{"compound": "CuAu", "space_group": "Imma, #74", "method": "DFT (r2SCAN)", "bulk modulus B [GPa]": 158, "experimental value": "CuAu (alloy, Fm-3m): bulk modulus 163 GPa ((C11+2C12)/3 from measured elastic constants)"}
{"compound": "wadsleyite (magnesium orthosilicate)", "method": "DFT (r2SCAN)", "bulk modulus B [GPa]": 172, "experimental value": "bulk modulus 174 GPa (β, 298 K)"}
{"compound": "LaCuSe2", "space_group": "P21/c", "method": "r2SCAN+rVV10", "bulk modulus B [GPa]": 67}
{"compound": "TaCo47Ga16", "space_group": "Fmm2, #42", "method": "DFT (r2SCAN)", "bulk modulus B [GPa]": 181}
{"compound": "Ag5Ga", "space_group": "P-62m, #189", "method": "r2SCAN+rVV10", "bulk modulus B [GPa]": 110}
{"compound": "Hg2Ru2O7", "space_group": "Fd-3m", "method": "r2SCAN+rVV10", "bulk modulus B [GPa]": 188}
{"compound": "Ga2BiP", "space_group": "I-42d, #122", "method": "DFT (r2SCAN)", "bulk modulus B [GPa]": 61}
{"compound": "Pd7Te", "space_group": "Fm-3m, #225", "method": "DFT-PBEsol", "bulk modulus B [GPa]": 185}